HSE predicts that a copper-on-scandium antisite in CuScSb$_2$S$_5$ (Cmc2$_1$) (remark: further charges may be stable) has an E(−/2−) - E$_{VBM}$ of 0.59 eV, an E$_{CBM}$ - E(−/2−) of 0.98 eV, an E(2−/4−) - E$_{VBM}$ of 1.54 eV and an E$_{CBM}$ - E(2−/4−) of 0.03 eV. r²SCAN+rVV10 with HSE06 band edges gives oxygen-site fluorine in C$_{18}$H$_{12}$Lu$_2$O$_{14}$ (P$\bar{1}$) (site 2i at 0.36 0.55 0.33, in equilibrium with the phases into which the crystal would decompose) a formation energy for E$_F$ in the middle of the band gap of 1.01 eV. r²SCAN+rVV10 gives a statistically disordered mixed crystal of CdS$_{0.743}$Te$_{0.257}$ (F$\bar{4}$3m) a cell volume per atom of 27.2 A^3/atom. r²SCAN with HSE06 band edges predicts that interstitial gallium in Sr$_3$Ga$_4$O$_9$ (P$\bar{1}$) (in the growth that favours it most) (remark: further charges may be stable) has a formation energy for E$_F$ in the middle of the band gap of 0.08 eV. r²SCAN with HSE06 band edges predicts that F on O's site in Mg3Nb2O8 (Cmce) (site 16g at 0.24 0.12 0.49, in the growth that favours it most) (remark: further charges may be stable) has a formation energy for E$_F$ in the middle of the band gap of 0.49 eV. r²SCAN+rVV10 gives the (103) surface of Ca2Sb (I4/mmm) (ending in half a plane of Ca over Ca and Sb) an outward relaxation of surface Ca atoms relative to the slab center of -0.02 angstrom. r²SCAN+rVV10 predicts that HfVSe4 (C2/m) has a monolayer total magnetic moment of 1.17 μB per formula unit, a single-layer thickness (outermost atoms, center to center) of 3.19 angstrom, a layer strain upon isolation from the bulk of 0.0 %, a d$_{interlayer}$ (bulk) of 6.32 angstrom and a shortest interatomic distance between layers of 3.81 angstrom. PBE0 predicts that the niobium–barium complex ($\mathrm{Nb_{Hf}}$–$\mathrm{Ba_{Hf}}$) in monoclinic hafnium(IV) oxide (P2$_1$/c) has a binding energy E$_b$ for $\mathrm{Ba_{Hf}}^{2-}$ + $\mathrm{Nb_{Hf}}^{+}$ ⇌ ($\mathrm{Ba_{Hf}}$–$\mathrm{Nb_{Hf}}$)$^{-}$ (energy cost of separating the pair) of 0.75 eV, a binding energy E$_b$ for $\mathrm{Ba_{Hf}}^{2-}$ + $\mathrm{Nb_{Hf}}^{0}$ ⇌ ($\mathrm{Ba_{Hf}}$–$\mathrm{Nb_{Hf}}$)$^{2-}$ (energy cost of separating the pair) of 0.24 eV and a binding energy E$_b$ for $\mathrm{Ba_{Hf}}^{2-}$ + $\mathrm{Nb_{Hf}}^{-}$ ⇌ ($\mathrm{Ba_{Hf}}$–$\mathrm{Nb_{Hf}}$)$^{3-}$ (energy cost of separating the pair) of -0.30 eV. HSE predicts that the wurtzite-stannite Cu$_2$MnGeS$_4$ (010) surface (2 S termination above 2 Cu, from the bulk band edges) has an E$_{vac}$ − E$_{CBM}$ of 3.80 eV. RPA+ on r²SCAN's orbitals gives B migration by the interstitial mechanism in Ga2O3 (β-phase, charge +3) (remark: this method missed its lab check) a ΔE$_m$ ([0 1 0] direction) of 1.18 eV. r²SCAN gives the CaAu$_3$Al$_7$ (10$\bar{1}$1) surface (R$\bar{3}$c) (Al termination above AuAl) a work function of 4.02 eV. r²SCAN gives danburite (CaSi$_2$B$_2$O$_8$) a cell volume per atom of 10.5 A^3/atom. Experimentally, it has a volume of 10.45 Å³/atom (298 K, diffraction). r²SCAN+rVV10 gives the Ag$_2$Al$_2$TeSe$_3$ (001) surface (C2) (Ag termination above Te, from the bulk band edges) an E$_{vac}$ − E$_{VBM}$ of 5.60 eV. r²SCAN gives the silicon–sulfur complex ($\mathrm{Si_{Al}}$–$\mathrm{S_{N}}$) in AlN (aluminium nitride) a binding energy E$_b$ for $\mathrm{S_{N}}^{+}$ + $\mathrm{Si_{Al}}^{+}$ ⇌ ($\mathrm{S_{N}}$–$\mathrm{Si_{Al}}$)$^{2+}$ (energy cost of separating the pair) of -0.66 eV and a binding energy E$_b$ for $\mathrm{S_{N}}^{0}$ + $\mathrm{Si_{Al}}^{+}$ ⇌ ($\mathrm{S_{N}}$–$\mathrm{Si_{Al}}$)$^{+}$ (energy cost of separating the pair) of 0.46 eV. HSE predicts that the (0001) surface of BaSrAg2P2 (P-3m1) (ending in half a plane of Sr over AgP, from the bulk band edges) (remark: The ionisation energy lies outside the usual range, so it may be wrong) has an E$_{vac}$ − E$_{CBM}$ of 0.48 eV. r²SCAN with HSE06 band edges predicts that fluorine-site sulfur in BaGaF$_5$ (P2$_1$2$_1$2$_1$) (site 4a at 0.02 0.86 0.0, in the growth that favours it most) (remark: further charges may be stable) has a defect formation energy of the +3 charge state for E$_F$ at the valence band edge of -6.33 eV, a defect formation energy of the +2 charge state for E$_F$ at the valence band edge of -3.45 eV, a defect formation energy of the +1 charge state for E$_F$ at the valence band edge of -1.04 eV, a defect formation energy of the 0 charge state for E$_F$ at the valence band edge of 2.43 eV and a defect formation energy of the -1 charge state for E$_F$ at the valence band edge of 6.72 eV. r²SCAN gives the (210) facet of CaO (burnt lime) (CaO termination above CaO) an outward relaxation of surface Ca atoms relative to the slab center of -0.07 angstrom and an outward relaxation of surface O atoms relative to the slab center of -0.10 angstrom. HSE predicts that the wolframite-type scandium orthoniobate (011) surface (O termination above Sc, from the bulk band edges) has an E$_{vac}$ − E$_{CBM}$ of 1.92 eV. HSE gives the Ba$_2$CaC$_6$O$_6$N$_6$ (0001) surface (R$\bar{3}$) (Ba termination above C$_3$O$_3$N$_3$, from the bulk band edges) an E$_{vac}$ − E$_{VBM}$ of 6.67 eV. r²SCAN with HSE06 band edges gives arsenic-site tellurium in skutterudite iridium triarsenide (remark: further charges may be stable) a full width at half maximum of the emission band at room temperature for electron capture at charge +1 of 0.23 eV. r²SCAN with HSE06 band edges gives scandium-site iron in Sc$_2$Se$_2$S (C2/m) (site 4g at 0 0.34 0) a zero-phonon line (ZPL) for hole capture at q = -1 of 0.89 eV, a Franck–Condon shift for hole capture at charge -1 of 0.34 eV, a mean phonon energy ħω for hole capture at q = -1 of 29 meV, a lower bound on the Huang–Rhys factor S for hole capture in charge state -1 of 11.6, a classical energy barrier for hole capture by multiphonon emission at charge -1 of 0.23 eV and an emission peak energy for radiative hole capture in charge state -1 of 0.55 eV. r²SCAN gives the Ti$_5$Ga$_2$C$_3$ (01$\bar{1}$2) surface (R$\bar{3}$m) (Ga termination above Ti, Ti, C and TiC) a surface energy γ of 2.05 J/m^2. r²SCAN with HSE06 band edges predicts that the oxygen vacancy in TiSn$_2$O$_4$ (P4$_2$/mbc) (site 8g at 0.34 0.84 0.25) (remark: further charges may be stable) has a number of unpaired electrons (q = +2) of 0.00 and a number of unpaired electrons (q = +1) of 1. HSE predicts that the (001) surface of Al2SnTe (I-42d) (ending in half a plane of Al over SnTe, from the bulk band edges) has an E$_{vac}$ − E$_{CBM}$ of 3.84 eV.